First-principles data

Compound	Space group	System	observed	Functional	Remark	Result
nickel chromite	Fd$\bar{3}$m, #227	(001)-plane biaxial strain: +3%	unstrained NiCr2O4 (spinel, Fd-3m): saturation moment per atom 0.0471 μB (4 K)	optB88-vdW	-	magnetic moment 0.57 μ_B/atom
Os$_2$TiMgC$_4$	P4mm, #99	-	-	PET-OMat-S (machine-learned potential)	-	volume 12.0 Å³/atom
silica	C2/c, #15	uniaxial strain ε = -1.5% along [100]	unstrained SiO2 (P3121): volume 12.62 Å³/atom (diffraction)	PET-OMAD-S+D3(BJ) (machine-learned potential)	-	volume 13.8 Å³/atom
GeSi7C8	P3m1	+0.75% shear strain between [1-100] and [0001]	-	DFT (PBE)	-	mean nearest-neighbour (NN) spacing 1.899 Å; minimum first-shell coordination distance d$_{min}$ of Si 1.882 Å; longest center-to-vertex distance in the Si coordination polyhedron 1.907 Å
SnHfSr$_2$O$_6$	P4/m, #83	-	-	DFT (PBEsol)	-	calculated E$_g$ 3.51 eV
ZrTaC2	R-3m	-	-	DFT (r2SCAN)	doubtful: it includes the strain energy of another functional's geometry	energy relative to the P$\bar{3}$m1 ordering -40.89 meV per atom
barium iron tantalate	P4/mmm, #123	(001)-plane biaxial strain: -3%	-	DFT (PBE)	not the ground state	unit-cell edge length a 3.917 Å; cell length c 8.812 Å; ρ 7.461 g/cc; mean nearest-neighbour (NN) spacing 2.135 Å; minimum first-shell coordination distance d$_{min}$ of Ta 1.958 Å; longest center-to-vertex distance in the Ta coordination polyhedron 2.005 Å
Ti$_2$CaPbO$_6$	R3m, #160	-3% biaxial (0001) strain at constant perpendicular cell length	-	DFT (PBEsol)	-	mean nearest-neighbour (NN) spacing 1.985 Å; minimum first-shell coordination distance d$_{min}$ of O 1.853 Å; longest center-to-vertex distance in the O coordination polyhedron 1.988 Å
TiSSe	P$\bar{3}$m1, #164	-	-	revTPSS	-	near-Fermi-level density of states (DOS, window half-width ≈ 0.2 eV) 0.258 states/eV per atom
Ga$_2$W$_3$Hf$_3$	R32, #155	(0001)-plane biaxial strain: +1.5%	-	DFT (PBE)	-	unit-cell edge length a 7.537 Å; cell length c 8.828 Å; ρ 14.07 g/cc; mean nearest-neighbour (NN) spacing 2.694 Å; minimum first-shell coordination distance d$_{min}$ of Ga 2.883 Å; longest center-to-vertex distance in the Ga coordination polyhedron 3.028 Å
NbAlC$_2$	P3m1, #156	-	-	DFT (PBEsol)	-	formation energy from the elements 0.10 eV per atom
Al$_2$InN$_3$	Cmc2$_1$, #36	uniaxial strain ε = -0.75% along [001]	-	DFT (PBEsol)	doubtful	harmonic average of the effective mass of holes over crystal directions 0.694 m_e